Simulation summary

Calculations on InGa₅P₅Sb (P3m1) with PBEsol yield a theoretical bandgap of 0.00 eV.

With r2SCAN, we obtain for Ga₅AlP₄Sb₂ (Pmm2) (under biaxial strain of +1.5% in the (001) plane, other dimensions fixed) a theoretical bandgap of 0.68 eV.

Calculations on TeSe₃O₁₂ (P2) with BLYP yield a theoretical bandgap of 1.15 eV.

Calculations on GeBi₄Te₇ (P3̄m1) (-1.6% uniaxial deformation along [112̄0]) with DD-r²SCANH yield a theoretical bandgap of 0.89 eV. Measurements on unstrained GeBi4Te7 (P-3m1) find a band gap of 0.21 eV (electrical resistivity).

Calculations on Ta2GaC MAX phase (P63/mmc) (-1.2% biaxial strain in the (0001) plane) with HSE06 yield a theoretical bandgap of 0.00 eV.

With GW (G0W0 from HSE06), we obtain for BaMg₂P₂O₈ (R3̄) a theoretical bandgap of 8.82 eV.

With DD-r²SCANH, we obtain for Zn₂SeS (P4̄m2) (superlattice with 2/2 periodicity) a theoretical bandgap of 3.23 eV.

Calculations on BaMg₃Te₄ (Pm3̄m) with CAM-B3LYP yield a theoretical bandgap of 2.82 eV.

Calculations on Cu₂HgBr₂I₂ (P1) with TM yield a theoretical bandgap of 0.64 eV.

Calculations on Pb₂WO₅ (C2/c) with HSE06 yield a theoretical bandgap of 3.00 eV. In the lab, it shows a band gap of 3.4 eV (powder, UV/Vis reflectance edge).

Calculations on ZrTi₃Ag₄ (P4mm) with r²SCAN+rVV10 yield a theoretical bandgap of 0.00 eV.

With GW (G0W0 from HSE06), we obtain for ZnO₂ (Pa3̄) ((110) biaxial strain, ε = +1%) (remark: doubtful: the k-points may have missed a band edge, or a crossing of bands) a theoretical bandgap of 5.55 eV. In experiments on ZnO2 (Pa-3), the band gap is 4.6 eV (nanostructure, optical absorption).

Calculations on AlN (F-43m) (+2% biaxial strain in the (001) plane, other dimensions held) with HSE06 yield a theoretical bandgap of 4.47 eV. Measurements on unstrained AlN (zinc blende, F-43m) find a band gap of 5.34 eV (indirect).

With r2SCAN, we obtain for ZrTiTa₂Mo₆ (Amm2) ((001) biaxial strain, ε = -1.5%) a theoretical bandgap of 0.00 eV.

With HSEsol, we obtain for α-ThSi2-type LaGe₂ a theoretical bandgap of 0.00 eV. When it is measured, the band gap is 0 eV (ThSi2 type (tI12), a metal, no gap).

Calculations on Sc₄Mn₅RuSn₂ (C2/m) with HISS yield a theoretical bandgap of 0.00 eV.